With r2SCAN meta-GGA, we obtain for InPO4 [P3121] (+1.5% shear strain between [1-100] and [11-20]) a strain energy of 0.096 meV atom⁻¹ and a tangential stress of 0.107 GPa.
With DFT (PBEsol), we obtain for Br6 Na2 Os1 [#225] a formation energy per atom of -0.83 eV per atom.
Calculations on ordered Hg₀.₂₅Cd₀.₇₅S [#156] with SevenNet-0 (machine-learned potential) yield a formation energy per atom of -0.51 eV per atom.
With DFT (PBE), we obtain for Co3 Ge5 Y2 [#15] a unit-cell parameter a of 11.08 angstrom, a unit-cell edge length b of 11.79 angstrom, a unit cell dimension c of 5.752 angstrom and an angle between the a and c axes of the conventional cell of 119.3 °.
Calculations on Co3 Ir2 Ni1 [#12] with DFT (PBE) yield a mean density of states in a window of roughly ±0.2 eV centred on EF of 1.302 states/eV per atom, a degree of spin polarisation around EF of -15.10 % and a highest spin moment of any atom of 1.595 Bohr magnetons.
Calculations on a sheet of CdBrI (-0.8% biaxial strain in its plane) with WC (remark: without LO-TO splitting) yield a highest-frequency Γ mode without LO–TO splitting of 174 1/cm.
Calculations on Fe2 Ni3 Pt3 [#99] with LAK (remark: doubtful: it includes the strain energy of another functional's geometry) yield a formation energy per atom of -0.21 eV per atom.
With DFT-LDA, we obtain for Cd1 I4 Pb1 [#156] (+1.2% (0001) biaxial strain) (remark: without LO-TO splitting) a highest-frequency Γ mode without LO–TO splitting of 140 1/cm.
With r²SCAN+rVV10, we obtain for VMoI6 [P-31m] a highest spin moment of any atom of 2.355 Bohr magnetons.
Calculations on ilmenite-type MnSnO₃ [#148] with HSE06 hybrid DFT yield a computed minimum direct band gap of 2.191 eV and a highest spin moment of any atom of 4.211 Bohr magnetons.
With HSE06@PBE, we obtain for an atomically thin sheet of S1 Se1 W1 (uniaxial strain εxx = +2.25%, x ∥ shortest lattice vector) a computed bandgap of 2.04 eV.
With PET-OMat-S (machine-learned potential), we obtain for ordered Sc₀.₆₂₅In₀.₃₇₅N [#25] (uniaxial strain ε = +2.4% along [010]) a strain energy of 4.491 meV atom⁻¹ and a uniaxial stress (+ tensile, − compressive) of 4.804 GPa.
With HSEsol, we obtain for ordered SnS₀.₇₅Se₁.₂₅ [#8] (+1% (100) biaxial strain) a computed minimum direct band gap of 1.227 eV.
Calculations on Cs2 Ge1 I6 Pb1 [#123] with HSE03 yield a computed minimum direct band gap of 1.242 eV.
Measurements on GaAs (phase not stated) find a band gap of 1.42 eV (298 K, direct, intrinsic). Calculations on wurtzite GaAs [P63mc] with HSE06 hybrid DFT yield a computed bandgap of 0.76 eV.
With r2SCAN meta-GGA, we obtain for N3 Nb1 V2 [#164] (in the unit cell of Hf₂NbN₃) a mean density of states in a window of roughly ±0.2 eV centred on EF of 0.935 states/eV per atom.
As measured, unstrained Fe0.5Ni0.5 (alloy, Fm-3m) has a saturation moment per atom of 1.69 μB (experimental value quoted from Swartzendruber et al.). With DFT-LDA, we obtain for L10 FeNi [P4/mmm] (-1% biaxial strain in the (001) plane) a magnetization M of 1.50 Bohr magnetons per atom.
With r²SCAN+D4, we obtain for AlB2Sb3 [P-6m2] a mean density of states in a window of roughly ±0.4 eV centred on EF of 0.310 states/eV per atom.
With GW (G₀W₀@PBE), we obtain for Al2 Ga1 O6 Sc1 [#146] a computed minimum direct band gap of 6.536 eV.
Calculations on Pd1 Pt1 Si2 [#26] (uniaxial strain ε = -2% along [001]) with rev-vdW-DF2 yield a mean density of states in a window of roughly ±0.2 eV centred on EF of 0.246 states/eV per atom, a strain energy of 3.669 meV atom⁻¹ and a uniaxial stress (+ tensile, − compressive) of -3.867 GPa.
Calculations on Ba2 O9 Sr1 Ti3 [#164] (uniaxial strain ε = -1% along [112̄0]) with MACE-MPA-0 (machine-learned potential) yield a strain energy of 1.112 meV atom⁻¹ and a uniaxial stress (+ tensile, − compressive) of -2.796 GPa.
With LAK, we obtain for Sc1 Sn2 [#227] (remark: doubtful: it includes the strain energy of another functional's geometry) a formation energy per atom of 0.26 eV per atom.
Calculations on Ag1 F6 In1 Rb2 [#225] with HSE06@PBE yield a computed bandgap of 3.60 eV.
With DFT (PBE), we obtain for O6 Si2 Ti1 [#21] (P2 ordering, 67% unlike pairs) a unit-cell parameter a of 5.421 angstrom, a unit-cell edge length b of 9.136 angstrom, a unit cell dimension c of 5.874 angstrom, a mass per unit volume of 2.286 g cm⁻³ and a mean nearest-neighbour distance of 1.658 angstrom.